Computed values

As2TeO6 in Cmce / GGA-PBEsol / theoretical density 4.984 g/cm3 / average nearest-neighbor distance ⟨dNN⟩ 1.868 Å / lattice constant a 5.338 Å / lattice parameter b 18.58 Å / c lattice constant 5.017 Å / mean distance d_avg of the 5 nearest atoms from the As site 2.277 Å
Rb2AgTlF6 in Fm-3m / MACE-MPA-0 (machine-learned potential) / volume per atom 19.8 Å^3/atom
RuBi2 in C2/m / r²SCAN / minimum nearest-neighbour distance for Ru 2.712 Å
C6H2B2Cl2O4 in P-1, at 2 GPa / TASK (remark: doubtful) / electron effective mass m* 2.01 m₀
Pb2Cd2SnS5 in I4mm, -1% biaxial strain in the (110) plane / HSE06 / strain perpendicular to the (110) plane 0.298 %
InTlF6 in R-3 / MS2 (remark: doubtful: it includes the strain energy of another functional's geometry) / formation energy per atom -2.06 eV atom⁻¹
Fr3HCl2 in P-3m1 / HLE17 / electron effective mass m* 0.54 m₀
SrAuBi in P-6m2 / GGA-PBEsol / volume per atom 29.7 Å^3/atom [measured: SrAuBi (P63/mmc): volume = 28.80 Å³/atom (diffraction)]
MgVF6 in P4/mmm, P4/mmm ordering, 33% unlike pairs / GGA-PBEsol / DOS near EF (about ±0.4 eV) 0.444 states/eV per atom / spin polarization around the Fermi energy 73.75 % / maximum local spin moment 1.084 Bohr magnetons / energy relative to the Fm-3m ordering 167.6 meV per atom
GeSe2 (germanium diselenide) in I-42d, at 2 GPa / HSE06 / lattice constant a 5.674 Å / c lattice constant 9.693 Å / theoretical density 4.907 g/cm3 / average nearest-neighbor distance ⟨dNN⟩ 2.356 Å / distance from selenium to the closest atom in its first coordination shell 2.356 Å / distance from selenium to the furthest atom in its first coordination sphere 2.356 Å [measured: GeSe2 (I-42d) at ambient pressure: a = 5.731, c = 9.691 Å (powder X-ray diffraction); GeSe2 (orthorhombic) at ambient pressure: density = 4.345 g/cm³]
NaBrF in I4/mmm, using the NaClF cell parameters / B1WC / calculated electronic band gap 1.78 eV
Sn (tin) in C2/m / HSE06 / calculated smallest direct gap 0.276 eV [measured: Sn (α, Fd-3m): band gap = 0.0 eV (0 K)]
TiZr5C6 in C2/m / PBEsol+DMFT / largest paramagnetic-state d-shell local moment at long times 0.000 Bohr magnetons / maximum instantaneous local moment of a d shell 1.472 Bohr magnetons / mass enhancement m*/m 1.008
BaCu2SnS4 (copper barium tin sulfide) in I222, at 4 GPa / GGA-PBEsol / volume per atom 21.0 Å^3/atom
Cs2NaYbCl6 in Fm-3m, -2.4% biaxial strain in the (001) plane / HSE06 / volume per atom 30.0 Å^3/atom
MoFe2Pt3 in P4/mmm, biaxially strained by -2.4% in the (001) plane / r²SCAN / net magnetization 1.19 Bohr magnetons per atom
Cs4Rb4ZnHgBi4 in C2/m, at 1.5 GPa / HSE06 (remark: doubtful) / hole eff. mass (directional harmonic avg.) 1.017 m₀
Mg2TaN3 in C2/c, uniaxial ε_[010] = +1.5%, ε⊥ = 0 / r²SCAN / hole eff. mass (directional harmonic avg.) 0.609 m₀ / ΔE vs. the undeformed cell 1.616 meV per atom / tension-positive uniaxial stress 3.086 GPa
Y2SiMoO8 in I-4 / GGA-PBEsol / formation energy per atom -3.02 eV atom⁻¹
BaCaAg2As2 in P-3m1, uniaxial ε_[11-20] = +1.5%, ε⊥ = 0 / r2SCAN0 / calculated smallest direct gap 1.327 eV
BaPbAsCl in Pmm2 / rVV10 / formation energy per atom -1.15 eV atom⁻¹
CuGa4AlTe8 in P-42m / GW (G₀W₀@PBEsol) / calculated electronic band gap 0.69 eV
CoNi2Ga in P4/mmm / LDA / net magnetization 0.47 Bohr magnetons per atom
LaTlSeTe in P-6m2, biaxially strained by -1.6% in the (0001) plane / HSE06 / calculated smallest direct gap 2.684 eV / ΔE vs. the undeformed cell 3.616 meV per atom / direction-averaged in-plane stress σip (positive for tension) -1.018 GPa